According to HSEsol, S substituting for Cl (4-fold site) in KCdCl3 (Imma) (1 in 18) has a calculated largest Eg near the Fermi energy of 1.858 eV, a calculated E_LUMO − E_HOMO of 1.858 eV, a cell spin magnetic moment of 1 Bohr magnetons and a largest local magnetic moment (spin contribution) of 0.696 Bohr magnetons. At the DFT-PBEsol level, half-Heusler ErPdBi shows an a-axis lattice constant of 6.641 Å, a density of 10.95 g/cm3, a ⟨dNN⟩ of 2.876 Å and a mean interatomic distance between erbium and its 4 nearest neighbouring atoms of 2.876 Å. In experiments on it, a = 6.595 Å (300 K, powder X-ray diffraction). At the MACE-MPA-0 (machine-learned potential) level, Mg2Ru2Sn (P4/mbm) shows a polycrystalline shear modulus in the Voigt-Reuss-Hill approximation of 38.77 GPa, an aggregate Young's modulus Y (VRH) of 102.9 GPa, an elastic stiffness coefficient c11 of 174.2 GPa, an elastic stiffness coefficient c12 of 126.9 GPa, an elastic stiffness coefficient c13 of 64.73 GPa and an elastic stiffness coefficient c33 of 103.8 GPa. At the PET-MAD-S 1.6 (machine-learned potential) level, P replacing Sb (P_Sb) (4-fold site) in BaPdZnSb2 (Cmme) (substituted fraction x = 1/12) shows a ΔE_sub of 0.3 eV. At the HSEsol level, Ba5Sb4 (P21/c) shows a calculated largest Eg near the Fermi energy of 0.683 eV and a calculated E_LUMO − E_HOMO of 0.683 eV. According to HSEsol, the (101) Rh3Si surface (I4/mcm) (4.3 Å thick film) (remark: doubtful: it includes the strain energy of another functional's geometry) has a specific surface energy of 2.4 J/m2. At the HISS level, the (100) Pb3Sn2SeTe4 surface (I4/mmm) (4.5 Å thick film) shows an EA of 3.5 eV. According to DFT-r2SCAN, Sn substituting for Ru in Ba2LaRuO6 (R-3) (1 in 4) (remark: not the ground state) has a cell spin magnetic moment of 8 Bohr magnetons and a largest local magnetic moment (spin contribution) of 1.621 Bohr magnetons. According to DFT-PBEsol, the (11-20) Zr4AuGaN2 surface (P-6m2) (8.1 Å thick film) has a vacuum work function of 3.2 eV. At the optB88-vdW level, a neutral W-site vacancy (V_W) (next to 4 Se and 2 Te) in Ta2W2Se7Te (Pm) (24-atom supercell, referenced to the pure elements) (remark: doubtful: it includes the strain energy of another functional's geometry) shows an E_form of 2.1 eV. According to DFT (LDA), the (10-10) YNi2In surface (P6_3/mmc) (3.8 Å thick film) has a vacuum work function of 3.4 eV. At the MACE-MPA-0 (machine-learned potential) level, Zr replacing Y (Zr_Y) (next to 1 Bi, 2 P and 3 Te) in Y6BiP2Te3 (P-1) (substituted fraction x = 1/18) shows a ΔE_sub of 1.3 eV. At the HISS level, SrRhGa (P4/nmm) shows a near-Fermi-level density of states (DOS, window half-width ≈ 0.2 eV) of 0.149 states/eV per atom. At the DFT-HSE06 level, Ti4VMo (Amm2) shows an E_f of 0.1 eV per atom. At the DFT-PBEsol level, a neutral As-site vacancy (V_As) (site 1 of 3) in Ga3NAs2 (Pmm2) (24 atoms per supercell) shows a calculated E_LUMO − E_HOMO of 0.000 eV. According to HISS, LiAg4Cu (Amm2) (remark: doubtful: the cell and its end members may not have kept one structure) has a mixing energy relative to Ag5Cu and Li5Cu in the Amm2 structure of -61.25 meV per atom. At the DFT-r2SCAN level, Au replacing Ag (Au_Ag) in La2PdAgGe2 (P-6m2) (doped with 11.1% gold) shows a near-Fermi-level density of states (DOS, window half-width ≈ 0.4 eV) of 0.612 states/eV per atom. According to DFT-r2SCAN, the (110) Ca3Mg2Al surface (P4/mmm) (10.8 Å thick film) has a near-Fermi-level density of states (DOS, window half-width ≈ 0.2 eV) of 0.765 states/eV per atom. According to DFT-r2SCAN, a neutral native O interstitial (O_i) in B-tantalum(V) oxide (28 atoms per supercell) has a maximum atomic displacement in the host lattice of 0.722 Å. According to DFT-PBEsol, a neutral C interstitial defect (C_i) in LaPd2GaGe (P4/nmm) (30 atoms per supercell) has a near-Fermi-level density of states (DOS, window half-width ≈ 0.4 eV) of 0.594 states/eV per atom. According to DFT-HSE06, ZrRhCuIn (F-43m) has a near-Fermi-level density of states (DOS, window half-width ≈ 0.2 eV) of 0.580 states/eV per atom and a Fermi-surface average of vF of 4.374 10⁵ m/s. At the revTPSS level, Hf substituting for Nb (next to 8 Mn and 6 Nb) in Nb3Mn2Ru (P4/mmm) (1 in 12) (remark: doubtful: it includes the strain energy of another functional's geometry) shows a ΔE_sub of -0.6 eV. At the EV93 level, Cu substituting for Mg (13-fold site) in Mg6CoSn2 (P-62m) (1 in 18) shows a near-Fermi-level density of states (DOS, window half-width ≈ 0.4 eV) of 0.462 states/eV per atom. According to DFT-r2SCAN, the (110) surface of Cd2ZnSe3 (Cmc21) (4.1 Å film) has a specific surface energy of 0.3 J/m2. According to r²SCAN+SOC, the (001) surface of ScIrGa2 (P21/m) (14.4 Å film) has a specific surface energy of 1.3 J/m2. At the DFT-PBEsol level, S substituting for C in Hf3CP (Cmcm) (1 in 6) shows a ΔE_sub of -0.4 eV. At the optB88-vdW level, Mg3Pd4Sb (R-3m) shows a near-Fermi-level density of states (DOS, window half-width ≈ 0.4 eV) of 0.320 states/eV per atom. At the PET-OMat-S (machine-learned potential) level, Mo4Ru5Rh3Co4 (Fmm2) shows an atomic volume of 13 A^3/atom. At the DFT-HSE06 level, Cu substituting for Rh in MoIr2Rh (Cmcm) (1 in 8) shows a ΔE_sub of 1.2 eV. At the DFT-r2SCAN level, the (001) AgCu3 surface (Imma) (14.7 Å thick film) (remark: doubtful) shows a near-Fermi-level density of states (DOS, window half-width ≈ 0.2 eV) of 0.286 states/eV per atom. At the DFT-HSE06 level, the (010) BaZn2Sb2 surface (Pnma) (6.7 Å thick film) shows an EA of 3.1 eV. According to rVV10, Br substituting for Se (site 2 of 4) in In5Ga3Se4S4 (P1) (1 in 8) (remark: doubtful) has a ΔE_sub of 0.4 eV.